DFT results

1. CsRbPtC2 (space group P3m1), (11-20) surface, 11.0 Å film: MS2 EA 0.97 eV
2. MgScGa(001) (space group Pnma, #62), d_slab = 12.4 Å: LDA (remark: doubtful: it includes the strain energy of another functional's geometry) γ_surf 1.44 J/m2
3. SrInSn4 (space group Immm, #71): rVV10 D(E) averaged from about 0.2 eV below to about 0.2 eV above EF 0.412 states/eV per atom
4. MgBeSe2 (space group Cm, #8), chlorine atom occupying a selenium lattice site (next to 1 Be), sublattice concentration 1/24: HSE06 calculated widest band gap in the vicinity of the Fermi level 2.096 eV, calculated energy gap between occupied and unoccupied states 1.305 eV, total spin moment per cell 1 Bohr magnetons, largest atomic spin magnetic moment 0.183 Bohr magnetons
5. TaV5Rh2 (space group P-4m2, #115), neutral rhodium-on-vanadium antisite (site 1 of 2), vs. pure elements, 32 atoms/cell: r2SCAN ΔEf -0.17 eV
6. Rh2Sb (space group Pnma, #62): r2SCAN lattice parameter a 5.794 Å, b-axis lattice constant 4.174 Å, unit cell dimension c 7.973 Å, volumetric mass density 11.28 g/cm³, mean nearest-neighbour (NN) spacing 2.604 Å, shortest interatomic contact 2.579 Å [expt.: a = 5.736, b = 4.181, c = 7.949 Å (diffraction, on the paper's own axes)]
7. NaBeP(101) (space group P4/nmm, #129), d_slab = 13.0 Å: HSE06 IP 4.74 eV
8. Ta2W2Mo3P7 (space group P3m1), Fe substituting for W (site 1 of 2), 1 in 8: PBEsol lattice parameter a 3.227 Å, unit cell dimension c 22.48 Å, avg. dopant–NN distance (6 neighbors) 2.382 Å, ΔV_atom/V_atom -0.377 %
9. AsP3, Te substituting for As in a sheet, 1 in 12: r2SCAN (remark: doubtful) IP 5.21 eV
10. AgAs2(001) (space group P21/c, #14), d_slab = 15.4 Å: PBEsol workfunction 4.77 eV
11. MgV2O2F8 (space group C2/m, #12), sheet, 3-layer: HISS IP 11.97 eV
12. Y6CoCu5(001) (space group Immm, #71), d_slab = 7.2 Å: MACE-MPA-0 (machine-learned potential) γ_surf 0.98 J/m2